Calculated properties

Crystal, Symmetry, System, Method, Remark, V/N [Å^3/atom], expt.
ZrTi2Se6, R-3, -, r2SCAN+D3(BJ), -, 23.1, -
Zr4SnPN2, P-6m2, -, r2SCAN, -, 16.3, -
ordered In0.75Ga0.25Sb0.25As0.75, "Amm2, #38", -, SG4, -, 28.2, -
TeSe3O, "P1, #1", ε_biax = +2% in the (010) plane, r2SCAN+D3(BJ)-ATM, -, 26.8, -
Zr2YN3, "I4/mmm, #139", ε_biax = -0.5% in the (001) plane, SevenNet-0 (machine-learned potential), -, 13.0, -
Ga2Mo2C, "P6_3/mmc, #194", -, r2SCAN, -, 14.4, -
cubic PbBaO3, -, -, PBEsol, -, 15.7, PbBaO3 (C2/m): volume = 15.47 Å³/atom (diffraction)
RbLi2BiBr3Cl3, P1, -, r2SCAN, -, 32.3, -
HfSiO4, I41/amd, +1.5% uniaxial strain along [001], PBEsol, -, 10.8, unstrained HfSiO4 (I41/amd): volume = 10.73 Å³/atom (diffraction)
LiHf4InC2, P-6m2, -, r2SCAN+D3(BJ)-ATM, -, 17.7, -
In2SSe2, "Cm, #8", -, r2SCAN, -, 29.0, -
NaZnAsO4, I-4, +2% uniaxial strain along [100], r2SCAN, -, 14.2, -
L12 TiZn3, Pm-3m, -, r2SCAN, -, 14.6, volume = 15.20 Å³/atom (diffraction)
In2Ge, "C2/m, #12", -, PBEsol, -, 23.5, -
InGa2AlSb4, P-42m, -1% biaxial strain in the (001) plane, CAM-B3LYP, -, 30.0, -
Ge, "R-3m, #166", -, MS0, -, 18.8, "Ge (Fd-3m): volume = 22.64 Å³/atom (298 K, diffraction)"
KNa4CuO2Se, P4/mmm, +1.5% uniaxial strain along [001], r2SCAN+rVV10, -, 20.6, -
Bi2BaS4, "R-3m, #166", -, rVV10, -, 28.5, -
InSbO3, "R3m, #160", P = 3 GPa, SevenNet-0 (machine-learned potential), -, 15.8, -
BiY2O2, "I4/mmm, #139", -, SCAN+rVV10, -, 19.8, -
InAl2N3, P-3m1, at 6 GPa, PET-MAD-S 1.6 (machine-learned potential), -, 9.4, -
SiSSe, "Ima2, #46", ε_biax = -1% in the (010) plane, rVV10, doubtful: it relaxed to a cell whose proportions differ from the given one's by over 8%, 26.3, -
wulfenite (MoPbO4), -, -, PBEsol, -, 14.7, volume = 14.90 Å³/atom (diffraction)
Bi2Sr4O, "I4/mmm, #139", -, HSE06, -, 31.6, -
Zn3AgKSO3, "Cm, #8", -, SevenNet-0 (machine-learned potential), -, 16.8, -
PdPtCo2Si2, "P4mm, #99", +1.5% axial strain in the [110] direction, HSE06, -, 12.5, -
rhombohedral NbKO3, -, +0.75% axial strain in the [1-100] direction, r2SCAN, "doubtful: the cells may differ in a second way, such as a distortion that only some of them made, so their differences needn't come from the stated change", 13.0, unstrained NbKO3 (P4mm): volume = 12.98 Å³/atom (diffraction)
Sn2CaSe3, "P-3m1, #164", -, PET-MAD-S 1.6 (machine-learned potential), -, 27.3, -
Mo3CrZrTi, "R3m, #160", -, MS-PBEl, -, 16.7, -
RuTaP, "F-43m, #216", -, LAK, -, 16.9, -
ordered Cd0.25Hg0.25Zn0.5Se, "P3m1, #156", -, r2SCAN, -, 25.9, -
Al4NiLaGe2, "R-3m, #166", ε_biax = +1% in the (0001) plane, PBEsol, -, 19.4, -